First-principles data

1. rhombohedral barium bismuthate (space group #148), ε_biax = +2.25% in the (112̄0) plane, all other strains zero: HSE06 (remark: doubtful: the cells may differ in a second way, such as a distortion that only some of them made, so their differences needn't come from the stated change) theoretical E_g^dir 1.958 eV, total energy per atom referenced to zero strain 11.74 meV per atom
2. B-vanadium pentoxide, ε_biax = +4.5% in the (010) plane, all other strains zero: HSE06 theoretical E_g^dir 2.865 eV; vs expt.: unstrained V2O5 (Pmmn): smallest direct gap = 2.3 eV (powder, diffuse reflectance)
3. Cs₂MgH₄ (space group #139): DSH theoretical E_g^dir 5.565 eV
4. YScAl₂N₄ (space group #160), -2.4% isotropic strain within the (101̄0) plane: HSE06 theoretical E_g^dir 2.225 eV